Task: estimate the PBEsol result for ZnCdTe2 (P-4m2).
Answer: calculated minimum direct energy gap 0.892 eV

Q: What does revPBE give for HgZnSSe (P3m1)?
A: The calculated minimum direct energy gap is 0.290 eV.

Experimentally, CdS (zincblende, F-43m) at ambient pressure has a band gap of 2.4 eV (300 K, direct).
Q: What does PBE give for cadmium sulfide (P6_3mc) (at 1 GPa)?
A: The calculated minimum direct energy gap is 1.074 eV.

Task: estimate the HSE06@PBE result for K4CdP2 (R-3m).
Answer: calculated minimum direct energy gap 1.619 eV

Task: estimate the optB88-vdW result for In3GaSe3S (P3m1).
Answer: calculated minimum direct energy gap 0.510 eV

Q: What does r2SCAN give for Pb4Sb2S5Te2 (R-3m) (-2.4% [1-100] uniaxial strain, lateral dimensions fixed)?
A: The calculated minimum direct energy gap is 0.408 eV.

Q: What does PBEsol give for Ge2N2O (Cmc2_1) (-0.8% (001) biaxial strain)?
A: The calculated minimum direct energy gap is 3.046 eV.

As measured, GaAlO3 (alloy, R-3c) has a band gap of 6.45 eV (film, XPS energy-loss onset).
Q: What does PBE0@PBE give for GaAlO3 (R3c) (-1.2% (0001) biaxial strain)?
A: The calculated minimum direct energy gap is 6.668 eV.

Q: What does HSE06@PBE give for MgZn3Sn2Si2N8 (C2) (+2.4% uniaxial strain along [100])?
A: The calculated minimum direct energy gap is 2.654 eV.

As measured, BP (F-43m) has a smallest direct gap of 4.25 eV (film, photo- and electroreflectance).
Q: What does PBE0 give for zinc-blende boron phosphide?
A: The calculated minimum direct energy gap is 5.110 eV.

Q: What does LDA give for W2SSe3 (Pmn2_1) (-2.25% (001) biaxial strain, out-of-plane dimension fixed)?
A: The calculated minimum direct energy gap is 0.919 eV.

Task: estimate the PBEsol result for CdZnS2 (P-4m2).
Answer: calculated minimum direct energy gap 1.589 eV

Task: estimate the PBEsol result for Rb2ThF6 (P-62m).
Answer: calculated minimum direct energy gap 6.532 eV

Task: estimate the HSE06 result for Pb4S3Se (Cmmm).
Answer: calculated minimum direct energy gap 0.936 eV

Experimentally, Cd0.25Zn0.75S (alloy, P63mc) has a band gap of 3.2 eV (film, optical absorption).
Task: estimate the r²SCAN0 result for CdZn3S4 (P-43m).
Answer: calculated minimum direct energy gap 4.043 eV

In experiments on MoTe2 (P63/mmc), the smallest direct gap is 1.06 eV (spectroscopic ellipsometry).
Q: What does GW (G0W0 from LDA) give for 2H-molybdenum ditelluride (P6_3/mmc)?
A: The calculated minimum direct energy gap is 1.344 eV.

Q: What does PBE give for Ba3ZrSn2O9 (P4/mmm) (+2.4% (001) biaxial strain)?
A: The calculated minimum direct energy gap is 1.319 eV.

Measurements on unstrained ZnSe0.5Te0.5 (alloy, F-43m) find a band gap of 2.3 eV.
Q: What does r2SCAN give for Zn2SeTe (P3m1) ([11-20], [1-100] shear strain component = +4.5%)?
A: The calculated minimum direct energy gap is 0.860 eV.

Experiment gives Al0.5Ga1.5O3 (alloy, monoclinic beta, C2/m) a band gap of 5.15 eV (film, XPS energy loss onset).
Q: What does TPSS give for AlGa3O6 (Cm) (+1.5% biaxial strain in the (001) plane, other dimensions held)?
A: The calculated minimum direct energy gap is 2.624 eV.

Task: estimate the LDA+SOC result for Ge3SSeTe (P3m1).
Answer: calculated minimum direct energy gap 0.233 eV

Measurements on unstrained InP (F-43m) find a band gap of 1.3 eV (300 K).
Task: estimate the PBEsol result for zinc-blende InP (F-43m) (+1% biaxial strain in the (001) plane, other dimensions held).
Answer: calculated minimum direct energy gap 0.194 eV

As measured, SnS2 (P-3m1) has a smallest direct gap of 2.88 eV (CdI2 type (C6), direct transition, optical absorption).
Q: What does LDA give for 1T-tin disulfide?
A: The calculated minimum direct energy gap is 1.605 eV.

Task: estimate the PBE result for Ba2SrTi3O9 (P4/mmm) (-4.5% axial strain in the [100] direction).
Answer: calculated minimum direct energy gap 1.912 eV

Q: What does HSE06 give for α-bismuth triborate?
A: The calculated minimum direct energy gap is 5.607 eV.

Task: estimate the PBEsol+D3 result for Ga2SeS (P-6m2) (-1.5% (0001) biaxial strain).
Answer: calculated minimum direct energy gap 1.385 eV

Task: estimate the vdW-DF2 result for bulk Janus 3R-MoSSe (+3% [11-20] uniaxial strain, lateral dimensions fixed).
Answer: calculated minimum direct energy gap 1.147 eV

As measured, Ta2O5 (Amm2) has a band gap of 4.0 eV (powder, diffuse reflectance).
Q: What does optB88-vdW give for tantalum pentoxide (Cmmm)?
A: The calculated minimum direct energy gap is 2.721 eV.

Q: What does HSE06@PBE give for Mg4SeTe3 (P3m1) (-0.5% (0001) biaxial strain)?
A: The calculated minimum direct energy gap is 2.871 eV.

As measured, LaAlO3 (R-3c) has a band gap of 5.6 eV (single crystal, optical measurement).
Task: estimate the PBE+D3 result for cubic perovskite lanthanum aluminate.
Answer: calculated minimum direct energy gap 3.624 eV

Task: estimate the SCAN result for SnSi6C7 (R3m) (+2% (0001) biaxial strain).
Answer: calculated minimum direct energy gap 2.812 eV

Q: What does PBE0 give for Pb2SnTiO6 (P4mm)?
A: The calculated minimum direct energy gap is 4.005 eV.

Task: estimate the HSE06@PBE result for Hf2ZrSnO8 (I-42m).
Answer: calculated minimum direct energy gap 5.670 eV